First-principles data

1. tetragonal Ga2Hf (space group #141): r²SCAN V/N 17 Å3/atom [observed: volume = 17.36 Å³/atom (diffraction)]
2. tetragonal AgFe2Pd (space group #139): r²SCAN V/N 14 Å3/atom
3. orthorhombic Al2Mn5Si3 (space group #65): r²SCAN V/N 13 Å3/atom
4. tetragonal Co3Ga4Mn (space group #123): r²SCAN V/N 12 Å3/atom
5. W6Ge (space group Cmcm): r²SCAN V/N 16 Å3/atom
6. monoclinic B3BaC2N (space group #5): r²SCAN V/N 13 Å3/atom
7. monoclinic Cu2Ni2O5 (space group #12): r2SCAN+U V/N 10 Å3/atom
8. monoclinic Co3Ga3Zn (space group #11): r²SCAN V/N 13 Å3/atom
9. BiAlO3 (space group Pna21), no spin: r²SCAN V/N 16 Å3/atom
10. orthorhombic IrSbZn2 (space group #36): r2SCAN+rVV10 V/N 17 Å3/atom
11. monoclinic GaN4PrZn3 (space group #11), non-spin-polarized: r²SCAN V/N 13 Å3/atom
12. AgMnSbO4F2 (space group Immm): r2SCAN+U+rVV10 V/N 16 Å3/atom
13. monoclinic Bi2O6ZnZr (space group #9): r2SCAN+rVV10 V/N 14 Å3/atom
14. LaH2 (space group Pnma): r²SCAN V/N 14 Å3/atom [observed: LaH2 (Fm-3m): volume = 15.00 Å³/atom (diffraction)]
15. Cs2MgGe4 (space group Imm2): HSE V/N 42 Å3/atom
16. triclinic HfO5Ti3 (space group #1): r2SCAN+U V/N 11 Å3/atom
17. orthorhombic FeNaO4Se (space group #61): r2SCAN+U+rVV10 V/N 13 Å3/atom
18. ScGaAl2O6 (space group R3): r²SCAN V/N 9 Å3/atom
19. hexagonal C3PtTi2W2 (space group #194): GGA-PBEsol V/N 11 Å3/atom
20. triclinic In2Ni2O5 (space group #2): r2SCAN+U V/N 11 Å3/atom
21. cubic Ca6Si4Zr (space group #215): r²SCAN V/N 32 Å3/atom
22. trigonal BaSe4V (space group #159), non-spin-polarized: r²SCAN V/N 26 Å3/atom
23. hexagonal Cu3In (space group #194), non-spin-polarized: r²SCAN V/N 14 Å3/atom
24. tetragonal CCaFe (space group #134): r²SCAN V/N 16 Å3/atom